First-principles data

At the r²SCAN level, Mn2CoPt2Pd3 [Amm2, orthorhombic] shows a net spin moment of 1.43 Bohr magnetons per atom.
At the LDA level, Sr3NiN2O [P4/mmm, tetragonal] (remark: not the ground state) shows a net spin moment of 0.22 Bohr magnetons per atom.
At the v2-sregTM level, Cr7Te8 [C2/m, monoclinic] shows a net spin moment of 1.62 Bohr magnetons per atom.
According to PBEsol, Fe2TlTe3 [Cmcm, orthorhombic] (ferromagnetic alignment) has a net spin moment of 0.58 Bohr magnetons per atom.
According to BEEF-vdW, MnS6F2 [C2/m, monoclinic] (alternating spin-up and spin-down (010) planes) has a net spin moment of 0.00 Bohr magnetons per atom.
At the vdW-DF level, Fe2Pd3Ni3 [Pmmm] (-2% biaxial strain in the (001) plane) shows a net spin moment of 1.13 Bohr magnetons per atom.
According to revTPSS, rutile VO2 (uniaxial strain ∥ [110]: -2.25%) has a net spin moment of 0.33 Bohr magnetons per atom.
At the PBEsol level, cubic Laves phase HoAl2 (ε = +3.6% along [001], all other strain components zero) (remark: not the ground state; doubtful: the cells may differ in a second way, such as a distortion that only some of them made, so their differences needn't come from the stated change) shows a net spin moment of 1.19 Bohr magnetons per atom. As measured, unstrained HoAl2 (Fd-3m) has a saturation moment per atom of 3.06 μB (single crystal, 4.2 K, magnetization).
According to PBEsol, Cs4CrSe4 [I-42m] (on the lattice of Cs4CrTe4) has a net spin moment of 0.22 Bohr magnetons per atom.
At the vdW-DF-cx level, NpIr2Si2 [P4/nmm, tetragonal] (uniaxial strain ∥ [001]: +0.75%) (remark: not the ground state) shows a net spin moment of 0.68 Bohr magnetons per atom.
According to BEEF-vdW, K2NiPbO4 [P2/m] has a net spin moment of 0.25 Bohr magnetons per atom.
At the LMBJ level, SrMn2F6 [P-31m, trigonal] shows a net spin moment of 1.11 Bohr magnetons per atom.
According to LDA, HfFeBC [P4/nmm, tetragonal] (+4.5% (001) biaxial strain) (remark: not the ground state) has a net spin moment of 0.29 Bohr magnetons per atom.
According to r²SCAN, TiVFeCo [F-43m, cubic] (+1.6% (001) biaxial strain) (remark: doubtful) has a net spin moment of 0.43 Bohr magnetons per atom.
At the BEEF-vdW level, NdSe3 [Cmcm, orthorhombic] (constrained to the NdTe3 lattice) shows a net spin moment of 0.75 Bohr magnetons per atom.
At the LDA level, VTe2 [R3m, rhombohedral] (P = 1.5 GPa) (remark: doubtful: differences from other cells or methods may come from unequal k-meshes, smearings or other settings) shows a net spin moment of 0.17 Bohr magnetons per atom.